1. SnSi$_5$ (space group P3m1, #156): hybrid DFT (HSE06) theoretical smallest direct gap 1.043 eV
2. Ga3AlAs4 (space group Amm2), at 6 GPa: GW (G0W0 from PBE) theoretical smallest direct gap 1.748 eV [observed: Ga0.75Al0.25As (alloy, F-43m): band gap = 1.81 eV (film, 300 K, direct, reflectivity)]
3. HfZrO4 (space group Cmmm), +1% uniaxial strain along [100]: DFT-PBE theoretical smallest direct gap 3.641 eV
4. In2GaAs3 (space group P3m1): hybrid DFT (HSE06) theoretical smallest direct gap 0.425 eV
5. ordered Zr$_{0.25}$Ti$_{0.75}$O$_2$ (space group Cmmm, #65), ε$_{biax}$ = -1.6% in the (010) plane: GFN1-xTB (tight binding) theoretical smallest direct gap 1.609 eV
6. ScGaAlN$_3$ (space group Imm2, #44), ε$_{biax}$ = -1% in the (001) plane: DFT-PBE theoretical smallest direct gap 1.898 eV
7. TiSn3S8 (space group R-3m), on the lattice of HfSn3S8: B3LYP theoretical smallest direct gap 1.734 eV
8. molybdenum(IV) selenide, sheet: DFT (r2SCAN) theoretical smallest direct gap 1.514 eV
9. Ga$_4$Al$_2$P$_3$As$_3$ (space group P3m1, #156), uniaxial strain ∥ [11-20]: +1%: HSE06@PBE theoretical smallest direct gap 1.508 eV
10. B1 zinc(II) oxide: GW (G0W0 from LDA) theoretical smallest direct gap 3.811 eV [observed: ZnO (P63mc): band gap = 3.4 eV]
11. Sn$_4$S$_2$TeSe (space group Pm, #6): DFT (LDA) theoretical smallest direct gap 0.776 eV
12. wurtzite cadmium(II) selenide, uniaxial strain ∥ [11-20]: +3%: DFT-PBE theoretical smallest direct gap 0.483 eV [observed: unstrained CdSe (P63mc): band gap = 1.7 eV (bulk)]
13. carborundum (space group P3m1, #156), uniaxial strain ∥ [0001]: +2%: DFT-PBE theoretical smallest direct gap 3.032 eV [observed: unstrained SiC (3C, F-43m): smallest direct gap = 6.0 eV (298 K)]
14. ZrSiC$_2$ (space group R3m, #160): PBEsol+SOC theoretical smallest direct gap 0.944 eV
15. Hf$_3$Sn$_3$N$_8$ (space group P-6, #174), at 10 GPa: HSE06@PBE theoretical smallest direct gap 2.034 eV
16. Ba$_2$BiSbO$_6$ (space group R-3, #148): hybrid DFT (HSE06) theoretical smallest direct gap 3.823 eV
17. BaAl$_2$TiO$_6$ (space group R32, #155): hybrid DFT (HSE06) theoretical smallest direct gap 2.861 eV
18. zincblende magnesium telluride: GW (G0W0 from PBE) theoretical smallest direct gap 3.578 eV [observed: band gap = 3.5 eV (quoted in the Experimental column of Table 1)]
19. SrBa$_2$F$_6$ (space group P-3m1, #164), under +3.38% shear between [0001] and [11-20]: HSE06@PBE theoretical smallest direct gap 8.905 eV
20. BaPbHf2O6 (space group P4/mmm), -3% biaxial strain in the (001) plane: DFT-PBE theoretical smallest direct gap 3.532 eV
21. Al$_3$BN$_4$ (space group Pm, #6): HSE06@PBE theoretical smallest direct gap 5.525 eV
22. ordered ZrS$_{1.5}$Se$_{0.5}$ (space group P3m1, #156): DFT-PBE theoretical smallest direct gap 0.974 eV
23. GeBi3SbTe7 (space group P3m1): rSCAN theoretical smallest direct gap 0.507 eV
24. ordered MoSe$_{1.5}$Te$_{0.5}$ (space group P3m1, #156), (0001) plane strained biaxially by -3%, remaining dimensions unchanged: hybrid DFT (HSE06) theoretical smallest direct gap 1.554 eV [observed: MoSe1.5Te0.5 (alloy, P63/mmc): optical gap = 1.42 eV (1 layer, photoluminescence peak)]